First-principles data

compound  symmetry  case  measured  method  remark  result
GeC  Cm  -  -  DFT-PBEsol  -  atomic volume 12.3 Å^3/atom
hexagonal MoSeTe  P-6m2, no. 187  -  -  PBE+D3(BJ)  -  density ρ 7.668 g/cm³; average distance from each atom to its closest neighbor 2.624 angstrom; length of lattice vector a 3.384 angstrom; c 13.21 angstrom; average distance from the Mo site to its 6 nearest neighbors 2.624 angstrom
β′-AgZn  -  -  C44 54.8 GPa (ultrasonic pulse-echo data of Matsuo 1980)  DFT (LDA)  -  elastic stiffness c44 69.62 GPa; ν_VRH 0.395
tetragonal ErAgOS  I-4m2, no. 119  -  -  DFT-PBE  doubtful  density of states within about 0.2 eV of the Fermi energy 0.914 states/eV per atom; spin polarisation of the electronic states near the Fermi level -84.34 %
tetragonal Pt4AgZnIn2  P4/mmm, no. 123  -  -  PET-OMat-S (machine-learned potential)  -  elastic stiffness c44 54.72 GPa
trigonal NbWSe2Te2  P3m1, no. 156  (0001) plane strained biaxially by -1.5%  -  optB88-vdW  -  calculated energy gap 0.00 eV
olivine-type LiCdPO4  -  -  -  DFT-PBEsol  doubtful  directionally averaged hole effective mass (harmonic mean) 2.646 m_0
hexagonal diamond Si  P63/mmc  -  Si (Fd-3m): shear modulus 65 GPa, Young's modulus 169 GPa (single crystal, bulk crystal)  DFT-PBE  -  Hill shear modulus 61.13 GPa; isotropic Young's modulus in the Voigt–Reuss–Hill (VRH) scheme 149.1 GPa; elastic stiffness c11 180.7 GPa; elastic stiffness c12 49.06 GPa; elastic stiffness c13 33.65 GPa
Mn3Cu3HgAl5  P4mm  -  -  DFT-PBEsol  -  atomic volume 13.3 Å^3/atom
wurtzite CdS  P63mc, no. 186  uniaxial [0001] strain of -1.2%  unstrained CdS (P63mc): volume 25.12 Å³/atom (diffraction)  PET-OMAD-S (machine-learned potential)  -  atomic volume 24.7 Å^3/atom
monoclinic Y2GeSiO7  Cm, no. 8  (010) plane strained biaxially by -0.5%  -  DFT (r2SCAN)  -  directionally averaged hole effective mass (harmonic mean) 3.106 m_0
cubic ThPdSn  F-43m, no. 216  -  -  DFT-PBEsol  -  Hill shear modulus 44.50 GPa; isotropic Young's modulus in the Voigt–Reuss–Hill (VRH) scheme 117.5 GPa; elastic stiffness c11 186.8 GPa; elastic stiffness c12 70.47 GPa; elastic stiffness c44 37.18 GPa
SnGe4Si  C2  -  -  DFT-PBEsol  -  E_f 0.13 eV atom⁻¹
TaNbN  P3m1  -  -  revPBE  -  atomic volume 13.8 Å^3/atom
rhombohedral ordered ZnSe0.5Te0.5  R3m, no. 160  -  -  AM05  -  wavenumber of the lowest-lying optical phonon at the Brillouin zone centre (negative if imaginary) 44.46 cm^-1
orthorhombic ScPb2TaO6  Amm2, no. 38  (010) plane strained biaxially by +2.4%  -  SevenNet-l3i5 (machine-learned potential)  -  atomic volume 14.7 Å^3/atom
orthorhombic tridymite (SiO2)  C2221, no. 20  uniaxial [100] strain of +0.75%  SiO2 (C2221): a = 5.034, b = 8.755, c = 8.212 Å (diffraction, on the paper's own axes); unstrained SiO2 (α-tridymite, C2221): density 2.26 g/cm³ (natural mineral)  DFT-PBE  -  length of lattice vector a 5.071 angstrom; b 8.906 angstrom; c 8.395 angstrom; density ρ 2.105 g/cm³; average distance from each atom to its closest neighbor 1.621 angstrom; smallest first-neighbour distance of silicon 1.616 angstrom
corundum-type Ga2O3  -  -  Ga2O3 (C2/m): volume 10.44 Å³/atom (273 K, diffraction)  DFT-PBEsol  -  atomic volume 9.7 Å^3/atom
trigonal AgCuAl3  P3m1, no. 156  (0001) plane strained biaxially by -2.4%  -  DFT-PBE  -  density of states within about 0.4 eV of the Fermi energy 0.278 states/eV per atom
PtO2  -  ultrathin sheet, under an in-plane biaxial strain of +1.6%  -  PW91  without LO-TO splitting  ω_max(Γ) 550 cm^-1
TlTaS3  Pnma  -  volume 22.97 Å³/atom (diffraction)  DFT-PBEsol  -  atomic volume 22.3 Å^3/atom
orthorhombic Sn2BiTaO6  Pmm2, no. 25  -  -  DFT (LDA)  doubtful: it includes the strain energy of another functional's geometry  E_f -1.91 eV atom⁻¹
tetragonal Ba2HfZrO6  P4/mmm, no. 123  -  -  DFT-PBE  -  length of lattice vector a 5.966 angstrom; c 4.218 angstrom; density ρ 7.082 g/cm³; average distance from each atom to its closest neighbor 2.278 angstrom
KScAg4O4  I-4m2  -  -  DFT (r2SCAN)  -  atomic volume 15.5 Å^3/atom
orthorhombic ordered W0.5Mo0.5  Ama2, no. 40  -  -  optB88-vdW  -  density of states within about 0.2 eV of the Fermi energy 0.432 states/eV per atom
monoclinic ordered GeS0.25Se0.75  Pm, no. 6  (001) plane strained biaxially by -1%  -  TASK  -  calculated smallest direct gap 1.399 eV
rhombohedral ordered Ga0.6Al0.4N  R3m, no. 160  -  -  DFT (r2SCAN)  -  length of lattice vector a 3.147 angstrom; c 38.56 angstrom; density ρ 5.018 g/cm³; average distance from each atom to its closest neighbor 1.915 angstrom
α-LiAlO2  -  uniaxial ε_[0001] = +1%, ε_⊥ = 0  -  rigid-ion Morse (force field)  -  wavenumber of the lowest-lying optical phonon at the Brillouin zone centre (negative if imaginary) 280.6 cm^-1
tetragonal Fe4RhCo3  P4/mmm, no. 123  -  -  DFT (r2SCAN)  -  atomic volume 12.0 Å^3/atom
tetragonal PtCu2O4  I41/a, no. 88  -  -  PET-MAD-S 1.6 (machine-learned potential)  -  elastic stiffness c44 28.35 GPa; ν_VRH 0.340; longitudinal wave speed c_L in a polycrystal 4.728 km s⁻¹; S-wave velocity of the polycrystalline material 2.329 km s⁻¹; Debye temperature from elastic wave velocities 353.1 K
rhombohedral InGaNAs  R3m, no. 160  ε_biax = +2% in the (11-20) plane, all other strains zero  -  DFT (LDA)  -  density of states within about 0.2 eV of the Fermi energy 0.319 states/eV per atom; average in-plane stress (tensile positive) 3.579 GPa
monoclinic Sn2Ge2SSe3  Pm, no. 6  uniaxial [100] strain of +2.4%  -  rev-vdW-DF2  -  atomic volume 25.2 Å^3/atom